Calculated properties

HSEsol predicts that monoclinic Hg2MnTe3 (Cm) (+4.5% shear deformation between [010] and [001]) has a maximum local spin moment of 4.384 μB.
LDA gives CuIn3 (Immm) (remark: doubtful) an average vF of 10.76 10⁵ m/s.
CHGNet 0.3.0 (machine-learned potential) predicts that cubic TiHfSrBaO6 (F-43m) (at 15 GPa) has an average volume per atom of 12.6 A^3/atom.
Measurements on ZnGeN2 (Pna21) find a volume of 11.40 Å³/atom (diffraction). PET-OMat-S+D3(BJ) (machine-learned potential) gives trigonal ZnGeN2 (P3m1) an average volume per atom of 11.7 A^3/atom.
In the lab, GaSe (phase not stated) shows a hole mass of 0.5 m_e (density-of-states, approximate value, p-type, Hall constant). r²SCAN+D3(BJ) predicts that GaSe (C2/m) has an orientationally averaged effective hole mass (harmonic average) of 0.321 m₀.
r2SCAN gives rhombohedral AlInPAs (R3m) a unit cell dimension a of 4.090 Å, a c lattice constant of 40.23 Å, a volumetric mass density of 4.234 g/cm³ and an average distance from each atom to its closest neighbor of 2.466 Å.
r2SCAN predicts that hexagonal SnGe (P63mc) has a volumetric mass density of 5.528 g/cm³, an average distance from each atom to its closest neighbor of 2.649 Å, a unit cell dimension a of 4.318 Å, a c lattice constant of 7.117 Å and a minimum distance from Sn to any other atom of 2.649 Å.
PBE+U gives CsKCoF4 (P1) a maximum local spin moment of 2.770 μB.
PBEsol gives rhombohedral Mn2IrBa3O9 (R3m) (-4.5% (0001) biaxial strain) an average volume per atom of 12.2 A^3/atom.
r2SCAN gives tetragonal MoHg2O4 (I4/mmm) (remark: doubtful: it includes the strain energy of another functional's geometry) an E_form of -1.08 eV atom⁻¹.
r2SCAN gives hexagonal Fe4NbSc (P-6m2) a density of states N(E) averaged over approximately EF ± 0.4 eV of 0.595 states/eV per atom, a degree of spin polarisation around EF of 6.35 % and a maximum local spin moment of 2.439 μB.
PET-OMat-S (machine-learned potential) predicts that cubic Sc4CN3 (Pm-3m) has an average volume per atom of 11.8 A^3/atom.
PBEsol gives modified spinel Mg2SiO4 (uniaxial [001] strain of +0.5%) a strain-induced change in total energy of 0.125 meV atom⁻¹ and a σ (uniaxial, tension positive) of 1.053 GPa.
PBEsol gives tetragonal BiTh2N2 (I4/mmm) (at 2 GPa) a density of states N(E) averaged over approximately EF ± 0.2 eV of 0.177 states/eV per atom.
PBEsol predicts that wurtzite MgTe (+1% (11-20) biaxial strain) (remark: without LO-TO splitting) has a maximum zone-center phonon frequency (no LO-TO splitting) of 259 cm-1.
PBE predicts that ZrTaCu2 (Pmma) has an average volume per atom of 16.4 A^3/atom.